Calculated properties

HSE06 gives Cu2Al2SbPCl2 (space group C2) (+0.8% biaxial strain in the (100) plane) a calculated bandgap energy of 2.11 eV.
LAK predicts that La2NbO8Ta (space group C2) (on the lattice of Y2TaNbO8) has a calculated bandgap energy of 4.39 eV.
PBE+D3(BJ) gives trigonal Se (space group P3221) a calculated bandgap energy of 0.45 eV. Measurements on it find a band gap of 1.8 eV (hexagonal selenium, quoted experimental value).
PBEsol gives HfN4Si2 (space group Pm) (on the lattice of GeSi2N4) a calculated bandgap energy of 2.24 eV.